revPBE gives an atomically thin sheet of ordered GaTe0.5Se0.5 (+1% biaxial strain in its plane) (remark: doubtful) an IP of 5.55 eV. HSEsol predicts that 6H-zinc sulfide (started as P63mc) has a calculated band-gap energy of 3.26 eV. In the lab, it shows a band gap of 3.84 eV (6H). PBE gives thallium bismuth telluride (No. 166) a formation energy per atom of -0.31 eV per atom. r2SCAN predicts that Co (Fm-3m) (no spin) has a density of states within about 0.4 eV of the Fermi energy of 1.958 states/eV per atom. rigid-ion Morse (force field) predicts that BaSrTi2O6 (I4mm) (+1.5% uniaxial strain along [100]) (remark: doubtful) has an energy relative to the unstrained structure of 2.075 meV/atom and a longitudinal stress in uniaxial tension (+) or compression (−) of 3.493 GPa. PET-OMAD-S (machine-learned potential) predicts that C2Ge2Si3Sn (No. 25) (+1.5% uniaxial strain along [010]) (remark: doubtful: it relaxed to a cell whose proportions differ from the given one's by over 8%) has an energy relative to the unstrained structure of 0.912 meV/atom and a longitudinal stress in uniaxial tension (+) or compression (−) of 1.197 GPa. HSE06@PBE gives tin nitride (No. 220) (at 15 GPa) a calculated band-gap energy of 1.98 eV. Experimentally, Sn3N4 (γ, spinel, Fd-3m) at ambient pressure has a band gap of 1.55 eV. PBEsol gives cubic F6K3Sc (remark: doubtful) a mh* (harmonic average over directions) of 5.332 m_0. PBE+U+D3(BJ)-ATM gives ordered Mg0.5Zn0.5O (No. 166) (-0.75% uniaxial strain along [0001]) a lowest optical-branch frequency at the BZ center (negative for an imaginary mode) of 168.4 cm^-1 and a direction-averaged optical dielectric constant of 4.017. SevenNet-0+D3(BJ) (machine-learned potential) gives Al2GaInO6 (No. 187) an average volume per atom of 11.0 Å^3/atom. PBEsol predicts that Cl6CsNaPb2 (No. 123) has an average volume per atom of 35.0 Å^3/atom. Stillinger-Weber (force field) predicts that wurtzite gallium nitride (+1% uniaxial strain along [11-20], other dimensions held) has an energy relative to the unstrained structure of 1.260 meV/atom and a longitudinal stress in uniaxial tension (+) or compression (−) of 3.538 GPa. vdW-DF predicts that titanium orthosilicate (No. 65) has a CBM effective mass of 0.86 m_0. PBEsol predicts that Ge4Se4Sn3Te3 (No. 160) (+0.8% biaxial strain in the (0001) plane) has an energy relative to the unstrained structure of 0.837 meV/atom and an average in-plane stress (σxx + σyy)/2 (tensile > 0) of 0.695 GPa. PBE predicts that manganese aluminum boride MAB phase (-0.8% uniaxial strain along [100]) has an a-axis length of 2.868 angstrom, a b-axis length of 11.12 angstrom, a cell parameter along the c axis of 2.835 angstrom, a crystal density of 5.818 g/cm³, a ⟨dNN⟩ of 2.003 angstrom and a minimum distance from B to its nearest neighbors of 1.740 angstrom. When Mn2AlB2 (Cmmm) is measured, a = 2.923, b = 11.07, c = 2.899 Å (powder X-ray diffraction, on the paper's own axes). PBEsol gives Fe2LaO6Sr (No. 155) a formation energy per atom of -2.34 eV per atom. rigid-ion Morse (force field) predicts that ZrO2 (Pca21) (+3% biaxial strain in the (100) plane, other dimensions held) has an energy relative to the unstrained structure of 39.01 meV/atom and an average in-plane stress (σxx + σyy)/2 (tensile > 0) of 16.74 GPa. PBEsol predicts that ilmenite cadmium titanate (+2% biaxial strain in the (0001) plane) has an ε(0) of 23.9. In the lab, unstrained CdTiO3 (R-3) shows a static permittivity of 27 (powder, in the basal plane, infrared reflectance). PBE+D2 gives CoMnOS (No. 8) (+2% uniaxial strain along [010]) a largest on-site spin moment of 3.631 μ_B. PBEsol gives CGa6Zr2 (No. 225) (on the lattice of Ti2Ga6C) a density of states within about 0.2 eV of the Fermi energy of 0.570 states/eV per atom. PET-OMat-S (machine-learned potential) predicts that CoPd2RuSi8 (No. 99) (-3% biaxial strain in the (001) plane) has an average volume per atom of 14.8 Å^3/atom. LDA predicts that BaMnO2S (No. 123) has a crystal density of 6.051 g/cm³, a ⟨dNN⟩ of 2.203 angstrom, an a-axis length of 3.992 angstrom, a cell parameter along the c axis of 4.415 angstrom and a ⟨d⟩ from the Ba site to its 12 NNs of 2.925 angstrom. PBE predicts that Ba6MgSc (No. 187) has an average volume per atom of 49.7 Å^3/atom. PBE gives HfPdSi (Pnma) (at 10 GPa) an average volume per atom of 15.5 Å^3/atom. Measurements on HfPdSi (Pnma) at ambient pressure find a volume of 16.05 Å³/atom (diffraction).